DFT results

Crystal; Space group; System; Theory; Remark; Result; lab value
In3Al2GaN6; Cm, #8; -; PBEsol+D3; -; energy of formation -0.69 eV per atom; -
WMoGeSi3(010) surface; Amm2, #38; d_slab = 4.6 Å; DFT (PBEsol); -; work function 4.42 eV; -
ZnCd5W2N8; P1, #1; -; DFT (PBEsol); -; mean electron mass 0.73 electron masses; -
CoCuSi2(010) surface; Pmn2_1, #31; d_slab = 10.4 Å; MACE-MPA-0 (machine-learned potential); -; surface energy 1.67 J/m²; -
Ca2VN3(001) surface; C2/c, #15; d_slab = 5.7 Å; DFT (PBEsol); -; "mean distance to the nearest neighbour 1.945 Å; distance between the film's outermost nuclei 4.673 Å; shortest distance between two atoms 1.702 Å"; -
orthorhombic germanium monosulfide; Pnma, #62; nanosheet, 1L; DFT (r2SCAN); doubtful; mean electron mass 0.26 electron masses; -
Ca2OsH6(111) surface; Fm-3m, #225; d_slab = 8.3 Å; DFT (PBEsol); -; electron affinity 1.15 eV; -
HfTiSi2O8; Cmmm, #65; F_i⁰, 24-atom cell, chemical potentials of the pure elements; DFT (PBE); -; defect formation energy 1.33 eV; -
rock-salt indium nitride; -; -; PW91; -; highest zone-centre vibration of the computed cell 458.7 cm⁻¹; -
Ag4SeTe; Pc; neutral Se-on-Te antisite, 24-atom cell, from the pure elements; DFT (PBEsol); -; defect formation energy 0.03 eV; -
3R-tungsten disulfide; -; nanosheet, 2-layer-thick film; HSE06@PBE; doubtful; electron affinity 3.52 eV; -
CdZnSeTe; R3m; Sb substituting for Zn, 1 in 7; DFT-LDA; doubtful: the moment doesn't fit the electron count, so bands are partly filled on this k-mesh; "net spin moment of the cell 0.749 μB; largest spin moment on one atom 0.424 μB"; -
AlGaMgS4; R3m; sheet, 2 layers; vdW-DF-C09; doubtful; work function 7.23 eV; -
MoSn2; P6_222, #180; -; DFT-LDA; -; "lattice constant a 5.142 Å; lattice constant c 7.353 Å"; -
rock-salt YN; Fm-3m; (001) surface, 7.4 Å film; PW91; -; electron affinity 2.82 eV; -
Cu3Au-type Cu3Pt; -; Au_Cu, 1/24 substitution; PET-OMat-S (machine-learned potential); -; substitution energy 0.28 eV; -
Ta5NbN6; Pm, #6; C_i⁰, 24-atom supercell; DFT (r2SCAN); -; largest shift of a host atom 2.236 Å; -
Ga2NP(100) surface; Pmn2_1, #31; d_slab = 7.0 Å; DFT-LDA; -; theoretical band gap 1.85 eV; -
TaVC2; P4/mmm; (110) surface, 8.6 Å film; WC; -; work function 3.94 eV; -
Be12Ta; C2/m, #12; V_Be⁰ (12-fold site), 26-atom supercell; DFT (PBE); -; density of states within about 0.4 eV of the Fermi level 0.193 states/eV per atom; -
HfNbO4(001) surface; P2_1/c, #14; d_slab = 8.0 Å; DFT-LDA; doubtful: it includes the strain energy of another functional's geometry; surface energy 1.66 J/m²; -
Rb2CrF6; Fm-3m; -; PBE+U; doubtful; "density of states within about 0.4 eV of the Fermi level 0.424 states/eV per atom; spin polarisation near the Fermi level 100 %"; -
SnGeSeTe; Pmc2_1, #26; -; DFT (PBEsol); doubtful; mean electron mass 0.16 electron masses; -
PdIr(10-11) surface; R-3m, #166; d_slab = 7.1 Å; PET-OMAD-S (machine-learned potential); -; surface energy 2.13 J/m²; -
GeSiN2O; Cc; -; MACE-MPA-0+D3(BJ) (machine-learned potential); -; energy of formation -1.25 eV per atom; -
ThCr2Si2-type SrCo2P2; I4/mmm; (101) surface, 3.5 Å film; DFT (PBEsol); doubtful; "density of states within about 0.2 eV of the Fermi level 0.745 states/eV per atom; spin polarisation near the Fermi level -44.04 %"; -
TiAu4; I4/m, #87; -; SevenNet-0 (machine-learned potential); -; volume 17.5 Å³ per atom; -
alpha-tin selenide; -; nanosheet, 1L; HSE06@PBE; -; electron affinity 3.23 eV; SnSe (orthorhombic (GeS-type, Pnma)): electron affinity 4.03 eV ((100) face, photoemission plus optical absorption)
TaNbW2Si8; Cmm2; (010) surface, 4.0 Å film; PET-OMat-S (machine-learned potential); -; surface energy 2.07 J/m²; -
SnGe2(10-11) surface; P-3m1, #164; 10.3 Å slab, dangling bonds saturated with H; DFT (PBEsol); -; electron affinity 4.33 eV; -
Hf2NbTa2C5; Imm2, #44; -; DFT (r2SCAN); -; "density 12.45 g/cm³; mean distance to the nearest neighbour 2.247 Å; lattice constant a 3.206 Å; lattice constant b 4.526 Å; lattice constant c 16.03 Å; mean distance from Ta to its 6 nearest neighbours 2.248 Å"; -
beta-titanium trichloride; -; -; rev-vdW-DF2; -; density of states within about 0.4 eV of the Fermi level 0.507 states/eV per atom; -